The (010) surface plane of TiMoCo [Ima2, no. 46] (8.8 Å thin film) was studied in DFT (PBEsol), where its calculated bandgap energy equals 0.00 eV.
A (010) film of CoCuSi2 (about 11 Å thick (on the ordered crystal's own axes), with Li for the outermost Cu) was studied in rev-vdW-DF2, where its WF equals 2.75 eV.
Within DFT (PBEsol), the (110) surface of Cu [Fm-3m] (8.8 Å film) is found to have a WF of 4.45 eV. In experiments on it, the work function is 4.48 eV (single crystal, (110) face, photoelectric yield).
Within DFT (PBEsol), CoNiCuPd [Pmm2] is found to have a net magnetic moment μ of 0.65 μB per atom.
Within DFT (LDA), alpha-cristobalite SiO2 is found to have a lattice constant a of 4.955 angstrom, a unit-cell edge length c of 6.882 angstrom, a volumetric mass density of 2.362 g cm⁻³, an average distance from each atom to its closest neighbor of 1.613 angstrom and a minimum distance between any two atoms of 1.613 angstrom. Experimentally, it has a = 4.973, c = 6.926 Å (α-cristobalite) and a density of 2.3 g/cm³ (cristobalite, tetragonal).
Within SevenNet-0+D3(BJ) (machine-learned potential), W2Mo2S7Se [P3m1, no. 156] is found to have an elastic stiffness coefficient c44 of 11.82 GPa and a Poisson's ratio (Voigt–Reuss–Hill average) of 0.303.
A 2D slab of SnSSe [P2_1/m, no. 11] (1-layer) was studied in r²SCAN+D3(BJ), where its conduction band minimum below the vacuum level equals 5.17 eV.
KNaLi6Pb2O8 [P1, no. 1] was studied in DFT (PBEsol), where its Debye temperature derived from elastic moduli equals 361.4 K.
Within DFT (PBEsol), the (010) surface plane of TaNbO5 [P2_1/m, no. 11] (9.6 Å thin film) is found to have an average distance from each atom to its closest neighbor of 1.884 angstrom, a vertical distance between the film's topmost and bottommost nuclei of 8.599 angstrom and a minimum distance between any two atoms of 1.788 angstrom.
A neutral Vac_Ta center in TaMoS2Se2 [P-6m2, no. 187] (biaxial ε∥ = -3%, (0001) plane in the ordered lattice's basis, cell size 24 atoms, μi at pure-element values) was studied in MACE-MPA-0 (machine-learned potential) (remark: doubtful: it includes the strain energy of another functional's geometry), where its E_form equals 3.61 eV.
Within DFT (LDA), GaAlAsSb [R3m, no. 160] is found to have a hole eff. mass (directional harmonic avg.) of 0.118 m_0, a Voigt–Reuss–Hill shear modulus of 36.40 GPa, a Hill Young's modulus EH of 91.89 GPa, an elastic stiffness coefficient c11 of 120.5 GPa and an elastic stiffness coefficient c12 of 40.27 GPa.
The (11-20) surface plane of In2AlP2As [P3m1, no. 156] (8.3 Å thin film) was studied in DFT (PBE), where its ionization potential equals 5.30 eV.
Within PBE+D3(BJ), a 2D slab of InS [P6_3/mmc, no. 194] (4-layer-thick film) is found to have a calculated lowest direct bandgap of 1.112 eV. In experiments on bulk InS (Pnnm), the smallest direct gap is 2.44 eV (single crystal, 300 K, optical measurements).
Within DFT (PBEsol), InTe [I4/mcm, no. 140] is found to have a lattice constant a of 8.308 angstrom, a unit-cell edge length c of 7.045 angstrom, a volumetric mass density of 6.622 g cm⁻³, an average distance from each atom to its closest neighbor of 2.998 angstrom and a minimum distance between any two atoms of 2.830 angstrom. In the lab, it shows a = 8.444, c = 7.136 Å and a density of 6.29 g/cm³ (tetragonal).
Within DFT (PBEsol), an Al_Si center (site 1 of 4) in Ti3IrSi4 [Pm, no. 6] (1 of 16 replaced) is found to have a substitutional energy of 0.74 eV.
Within PET-OMat-S (machine-learned potential), the (11-20) surface of CuPt-ordered InGaAs2 [R3m] (4.2 Å film) is found to have a surface energy γ of 0.38 J/m^2.